Computed values

| Compound | Space group | Functional | Incompressibility [GPa] | observed |
|---|---|---|---|---|
| Hf$_{15}$WO$_{32}$ | P1 | r2SCAN | 215 | - |
| La2O3 | R-3m | r2SCAN | 118 | La2O3 (P-3m1): bulk modulus 113 GPa (powder, high-pressure equation of state) |
| Hf$_6$W$_3$Mo$_2$Re$_6$Zn | C2 | r2SCAN | 236 | - |
| KLa$_7$Pt$_2$Rh$_2$Te$_6$ | P$\bar{3}$m1 | r2SCAN+D4 | 58 | - |
| AsS$_2$ | P2$_1$ | r2SCAN+rVV10 | 18 | - |
| Ti$_2$GaAl$_4$Ge | Cmmm | PBEsol | 115 | - |
| Cu$_{18}$In$_9$Ga$_8$CmO$_{36}$ | P$\bar{3}$m1 | r2SCAN | 148 | - |
| Co$_2$Ga$_2$SnGe | R3m | PBEsol | 126 | - |